Calculated properties

Calculations on RbBaCl3 [R-3] with r2SCAN+D3(BJ) yield a calculated E<sub>g</sub>^dir of 5.850 eV. With PBE0, we obtain for InGa2BP4 [P-42m] a calculated E<sub>g</sub>^dir of 2.181 eV. With B1WC, we obtain for C<sub>5</sub>H<sub>6</sub>O<sub>2</sub> [P2<sub>1</sub>/c] (at 3 GPa) a calculated E<sub>g</sub>^dir of 3.825 eV. With HSE06, we obtain for HgMgSeTe [P3m1] a calculated E<sub>g</sub>^dir of 0.555 eV. Calculations on C<sub>11</sub>H<sub>7</sub>N [P2<sub>1</sub>] (+1.5% biaxial strain in the (001) plane) with HSE06+D3(BJ) yield a calculated E<sub>g</sub>^dir of 3.495 eV and a m<sub>h</sub>* (harmonic average over directions) of 2.627 m0. With HSE06+D3(BJ), we obtain for C<sub>32</sub>H<sub>22</sub>Br<sub>2</sub>O<sub>2</sub> [P-1] a calculated E<sub>g</sub>^dir of 3.794 eV. Calculations on CN6O [Pnma] (at 4 GPa) with r2SCANh yield a calculated E<sub>g</sub>^dir of 4.386 eV and a median energy of optical transitions of 7.517 eV. With evGW0@r2SCAN, we obtain for AsS [C2/c] a calculated E<sub>g</sub>^dir of 2.580 eV. Calculations on WSSe [Cm] with LDA yield a calculated E<sub>g</sub>^dir of 1.672 eV. Experiment gives WSSe (alloy, P63/mmc) an optical gap of 1.77 eV (1 layer, micro-photoluminescence peak). Calculations on KVN2 [Fd-3m] with HSE06 yield a calculated E<sub>g</sub>^dir of 1.314 eV, a G<sub>VRH</sub> of 37.53 GPa, a Hill Young's modulus E<sub>H</sub> of 101.9 GPa, an elastic tensor component C<sub>11</sub> of 148.4 GPa, an elastic tensor component C<sub>12</sub> of 104.7 GPa and an elastic tensor component C<sub>44</sub> of 53.90 GPa. With PBEsol+D3, we obtain for Cd2GeO4 [Pbam] a calculated E<sub>g</sub>^dir of 0.588 eV. Calculations on Sc<sub>2</sub>OS<sub>2</sub> [P4/nmm] (+2.4% biaxial strain in the (001) plane) with HSEsol yield a calculated E<sub>g</sub>^dir of 0.880 eV. Calculations on CaSiF6 [R-3] (ε_[0001] = +2%, uniaxial) with LDA yield a calculated E<sub>g</sub>^dir of 7.221 eV. With HSE06, we obtain for MgCdZn<sub>4</sub>O<sub>6</sub> [P3] a calculated E<sub>g</sub>^dir of 2.554 eV. With r²SCAN, we obtain for GeC [P3m1] (at 20 GPa) a calculated E<sub>g</sub>^dir of 3.804 eV. Calculations on C8H6IN [P-1] with GLLB-SC yield a calculated E<sub>g</sub>^dir of 4.745 eV. Calculations on C10H10Au2Cl2N2S2 [P-1] with B1WC yield a calculated E<sub>g</sub>^dir of 3.221 eV. With LDA, we obtain for SiH<sub>2</sub>ClI [Pna2<sub>1</sub>] a calculated E<sub>g</sub>^dir of 4.073 eV. With HSE06, we obtain for wurtzite GaP [P63mc] (+3% shear strain between [1-100] and [0001]) a calculated E<sub>g</sub>^dir of 2.133 eV, a m<sub>h</sub>* (harmonic average over directions) of 0.278 m0, an E(ε) − E(0) of 2.679 meV/atom and a τ<sub>shear</sub> of 1.406 GPa. Measurements on GaP (P63mc) find a band gap of 2.19 eV (nanostructure, film, 10 K, photoluminescence excitation). Measurements on unstrained GaP (sphalerite, F-43m) find a hole mass of 0.67 m_e. With HSE06+D3, we obtain for Ti2I5Br [Amm2] (+2% biaxial strain in the (001) plane) a calculated E<sub>g</sub>^dir of 1.584 eV, an E(ε) − E(0) of 2.480 meV/atom and an average in-plane stress (tensile positive) of 0.674 GPa. Calculations on SiHBr<sub>3</sub> [P6<sub>3</sub>] with HSE06+D3 yield a calculated E<sub>g</sub>^dir of 6.228 eV. With evGW@r2SCAN, we obtain for MgSbTe<sub>2</sub>Br [C2/m] a calculated E<sub>g</sub>^dir of 2.324 eV. Calculations on HfSiO<sub>4</sub> [Cmmm] (-1.2% biaxial strain in the (010) plane) with vdW-DF3-opt2 yield a calculated E<sub>g</sub>^dir of 2.014 eV. Calculations on C6H4N2Se [P21/c] (at 3 GPa) with r2SCAN+D3(BJ) yield a calculated E<sub>g</sub>^dir of 3.259 eV.